Simulation summary

[r²SCAN] HfW4Si3C8 (P3m1), (0001) in-plane biaxial strain of -1.5%: V/N = 12.0 Å³ per atom
[SevenNet-0 (machine-learned potential)] Au2CdSnS4 (I-42m) (remark: doubtful: it relaxed to a cell whose proportions differ from the given one's by over 8%): V/N = 25.4 Å³ per atom
[GGA-PBEsol] Zr2SSe3, sheet: electron affinity = 5.26 eV
[r²SCAN] Ti4CoCu8Al3 (P4/mmm): a-axis length = 2.887 Å, length of lattice vector c = 25.68 Å, theoretical density = 6.516 g/cm^3, average distance from each atom to its closest neighbor = 2.551 Å, shortest center-to-vertex distance in the Co coordination polyhedron = 2.444 Å, maximum distance from Co to its first-shell neighbors = 2.444 Å
[HSE] Pt5Cu (P-62m): calculated band gap = 0.00 eV
[GGA-PBEsol] Y12AlSn3 (P4/mmm): V/N = 26.6 Å³ per atom
[vdW-DF2] Pt2NiCoAl6 (P3m1): density of states within about 0.2 eV of the Fermi energy = 0.340 states/eV per atom
[HSE] Y2Co5P2 (P4/mmm), ε_biax = +3% in the (001) plane, all other strains zero: magnetic moment per atom = 0.66 μ_B/atom
[PET-MAD-S 1.6 (machine-learned potential)] UCu5 (F-43m): frequency of the lowest Γ-point optical mode (negative values denote imaginary frequencies) = 95.07 cm^-1
[MACE-MPA-0 (machine-learned potential)] Pt6Mn5Cu (C2/m) (remark: not the ground state): frequency of the lowest Γ-point optical mode (negative values denote imaginary frequencies) = 55.49 cm^-1
[GGA-PBEsol] VIr (P4/mmm), lattice parameters set to VCu values: average distance from each atom to its closest neighbor = 2.450 Å, ⟨d_NN⟩ (Ir site, 12-fold coordination) = 2.584 Å
[GGA-PBEsol] TaNi7 (Fm-3m), uniaxially strained by +3% along [110], zero transverse strain (remark: doubtful): magnetic moment per atom = 0.12 μ_B/atom
[DSH] Sr4SeTe3 (Cmmm), -1.2% uniaxial strain along [100]: calculated min. direct gap = 2.939 eV
[evGW0@PBEsol] Pb3CdSe4 (Amm2), at 1 GPa: median energy of optical excitations = 3.167 eV
[r²SCAN] CsNiF3 (Pm-3m): hole conductivity effective mass (directional harmonic mean) = 4.874 m0, max. atomic spin moment m_s = 1.732 μB [lab value: CsNiF3 (P63/mmc): ordered moment 2.26 μB (for Ni, neutron diffraction)]
[PET-OMAD-S (machine-learned potential)] In3P2Sb (P31m): frequency of the lowest Γ-point optical mode (negative values denote imaginary frequencies) = 41.18 cm^-1
[HSEsol] FeCo4Pt6Cu (Pmm2): calculated band gap = 0.00 eV
[MACE-MPA-0 (machine-learned potential)] Y3PtAg2 (P4/mmm): bulk modulus K = 72 GPa
[CHGNet 0.3.0 (machine-learned potential)] FeNi2Au (R-3m): V/N = 13.3 Å³ per atom
[rVV10] C4Cl4S3 (P-1), P = 4.5 GPa: average electron effective mass = 1.24 m0
[optPBE-vdW] Mn2AlB2 MAB phase (Cmmm): magnetic moment per atom = 0.11 μ_B/atom
[GLLB-SC] Na2SrSe2 (P-3m1), (11-20) in-plane biaxial strain of +2%: average electron effective mass = 0.28 m0
[GGA-PBEsol] X2 phase Y2SiO5, (001) in-plane biaxial strain of +2%: average electron effective mass = 0.52 m0
[rVV10] C4H8I4Sn (P-42_1c), P = 1.5 GPa (remark: without LO-TO splitting): highest-frequency Γ mode without LO–TO splitting = 3095 cm^-1
[PET-OMat-S (machine-learned potential)] Cs3RbSn4Bi4 (Cm), uniaxially strained by -3% along [001]: energy difference ΔE with respect to the unstrained lattice = 2.003 meV atom⁻¹, σ (uniaxial, tension positive) = -0.492 GPa
[PET-OMat-S (machine-learned potential)] Ir8Pt (I4/mmm): formation energy = 0.02 eV/atom
[WC] YCuO3 (R-3c): V/N = 10.6 Å³ per atom
[r²SCAN] RuCu3Ga5 (I-4m2), at 10 GPa (remark: doubtful): density of states within about 0.2 eV of the Fermi energy = 0.387 states/eV per atom
[GGA-PBEsol] Cr2MoVN4 (P-6m2), (0001) in-plane biaxial strain of -0.75%: density of states within about 0.2 eV of the Fermi energy = 0.491 states/eV per atom, energy difference ΔE with respect to the unstrained lattice = 2.335 meV atom⁻¹, average in-plane normal stress (+ tensile, − compressive) = -5.660 GPa
[PBEsol+SOC] SrMnAs (P4/nmm), at 4.5 GPa: density of states within about 0.2 eV of the Fermi energy = 0.459 states/eV per atom, max. atomic spin moment m_s = 1.893 μB, largest magnitude of the atomic orbital moment μ_L = 0.024 μB
[r²SCAN] Ba2HgP2 (Cmc2_1): theoretical density = 5.741 g/cm^3, average distance from each atom to its closest neighbor = 2.868 Å, a-axis length = 4.472 Å, unit cell dimension b = 17.63 Å, length of lattice vector c = 7.883 Å, ⟨d_NN⟩ (Hg site, 3-fold coordination) = 2.651 Å
[GGA-PBEsol] LaPd2Al2 (P4/nmm), (001) in-plane biaxial strain of +1.5% (remark: without LO-TO splitting): highest-frequency Γ mode without LO–TO splitting = 314 cm^-1